Simulation summary

Ag2TaNbO6 [R-3, no. 148], ε_[0001] = -1%, uniaxial by optB88-vdW => directionally averaged hole effective mass (harmonic mean) 1.979 m₀
hexagonal Mg2Ni, (10-10) plane strained biaxially by +1.2% by PET-OMAD-S (machine-learned potential) => volume per atom 16.9 A^3/atom [lab value: unstrained Mg2Ni (P6222): volume = 17.25 Å³/atom (diffraction)]
MgSnH3 [Cmcm], at 8 GPa by DFT (PBE) => D(E) averaged from about 0.2 eV below to about 0.2 eV above EF 0.161 states/eV per atom
ZrSnS4 [P-4m2, no. 115], using the ZrSnSe4 cell parameters by DFT (PBEsol) => nearest-neighbor distance averaged over all atoms 2.593 Å, average nearest-neighbor distance at the 2-coordinate S site 2.593 Å
Mn2ZrTiO6 [R3, no. 146] by MACE-MPA-0 (machine-learned potential) => c44 41.74 GPa, isotropic Poisson ratio (VRH) 0.353, polycrystalline P-wave velocity 6.774 km s⁻¹, transverse acoustic velocity vT in polycrystalline form 3.232 km s⁻¹, Debye temperature from elastic constants 469.8 K
Ruddlesden-Popper Sr3Mo2O7 [I4/mmm, no. 139], (001) plane strained biaxially by +2% by DFT (PBE) => unit-cell edge length a 4.076 Å, c-axis length 20.35 Å, D_calc 5.567 g/cc, nearest-neighbor distance averaged over all atoms 2.149 Å, shortest bond length from Sr to its first coordination sphere 2.433 Å, longest Sr bond length in the first coordination shell 2.892 Å [lab value: unstrained Sr3Mo2O7 (I4/mmm): a = 3.967, c = 20.588 Å (powder, X-ray diffraction)]
8H-ZnS [P6_3mc, no. 186] by DFT (PBEsol) => electron band mass 0.17 m₀ [lab value: ZnS (F-43m): electron mass = 0.2 m_e (infrared cyclotron resonance in pulsed fields)]
NaLaZr2O6 [Imm2, no. 44], ε_[010] = +1%, uniaxial by PET-MAD-S 1.6 (machine-learned potential) => total energy per atom referenced to zero strain 0.980 meV atom⁻¹, uniaxial stress (+ tensile, − compressive) 2.308 GPa
h-BN, ε_[0001] = +2%, uniaxial by DFT-LDA => total energy per atom referenced to zero strain 0.183 meV atom⁻¹, uniaxial stress (+ tensile, − compressive) 0.506 GPa
ordered ZrS0.5Se1.5 [P3m1, no. 156] by GFN1-xTB (tight binding) (remark: doubtful: it relaxed to a cell whose proportions differ from the given one's by over 8%) => bulk modulus 48 GPa
CdMnZnTe3 [Imm2, no. 44] by DFT (PBEsol) => maximum atom-resolved spin moment 4.214 μB
ordered MoS1.5Se0.5 [Pmm2, no. 25] by rVV10 (remark: doubtful: it includes the strain energy of another functional's geometry) => enthalpy of formation -0.85 eV/atom
Mg2Zn2S3Se [Amm2, no. 38], (100) biaxial strain, ε∥ = +2%, ε⊥ = 0 by PET-OMat-S+D3(BJ) (machine-learned potential) => total energy per atom referenced to zero strain 7.830 meV atom⁻¹, average in-plane normal stress (+ tensile, − compressive) 2.769 GPa
InS, 2D sheet, biaxially strained in plane by +2.4% by optB88-vdW => calculated VBM–CBM gap 1.30 eV
La4NiCu2Bi8 [I-42m, no. 121] by DFT (PBE) => magnetic moment 0.00 μ_B/atom
MnP-type PtGe, (001) plane strained biaxially by +1.6% by r2SCAN meta-GGA => longest Ge bond length in the first coordination shell 2.728 Å, strain perpendicular to the (001) plane -1.644 %
Co2PtNiSi4 [Pm, no. 6], (001) plane strained biaxially by -0.5% by DFT (PBEsol) => D(E) averaged from about 0.2 eV below to about 0.2 eV above EF 0.259 states/eV per atom, total energy per atom referenced to zero strain 0.729 meV atom⁻¹, average in-plane normal stress (+ tensile, − compressive) -1.817 GPa
α-NaH2N [Fddd], +4.5% uniaxial strain along [001], other dimensions held by HSE06@PBE => calculated Eg^dir 3.281 eV
MgCd2Mn3Te6 [P4/mmm, no. 123] by DFT-LDA => magnetic moment 1.16 μ_B/atom
Al2PAs [R3m], +1.5% biaxial strain in the (0001) plane by RPBE => calculated VBM–CBM gap 1.62 eV
Cd5S2SeTe2 [R3m] by DFT (PBEsol) => lowest zone-centre optic mode frequency (negative when imaginary) 20.50 cm⁻¹
ZnTe [F-43m] by DFT-LDA => directionally averaged hole effective mass (harmonic mean) 0.179 m₀ [lab value: hole mass = 0.65 m_e (298 K)]
ZnI2O6 [P2_1, no. 4], (001) plane strained biaxially by -1.5% by PBE0@PBE => calculated VBM–CBM gap 5.46 eV [lab value: unstrained ZnI2O6 (P21): band gap = 3.9 eV (powder, optical absorption edge)]
TaIrO4 [Pmn2_1, no. 31] by DFT (PBEsol) => volume per atom 11.2 A^3/atom